Calculated properties

intermetallic TiRh2Al5 [Cm, No. 8] by PBEsol → volume 14.7 Å^3/atom
LaAlTiO5 (lanthanum aluminum titanium oxide) [C2/c, No. 15], -3% biaxial strain in the (001) plane by r²SCAN → volume 12.0 Å^3/atom
terbium oxide telluride [I4/mmm, No. 139] by r²SCAN → volume 19.4 Å^3/atom [experiment: volume 19.32 Å³/atom (diffraction)]
face-centered cubic iridium, +1.5% biaxial strain in the (110) plane by GFN1-xTB (tight binding) → volume 15.5 Å^3/atom [experiment: unstrained Ir (Fm-3m): volume 14.15 Å³/atom (diffraction)]
intermetallic Rh5PtNi4 [P3m1, No. 156], -2.4% uniaxial strain along [0001] by SevenNet-0 (machine-learned potential) → volume 13.2 Å^3/atom
intermetallic RhCuZn4 [C2/m, No. 12] by PBEsol → volume 13.0 Å^3/atom
intermetallic Ti2Nb3Co5 [P4/mmm, No. 123] by r2SCAN+rVV10 → volume 13.3 Å^3/atom
FeCo3Ge [Cmcm], at 2 GPa by SevenNet-l3i5 (machine-learned potential) → volume 11.4 Å^3/atom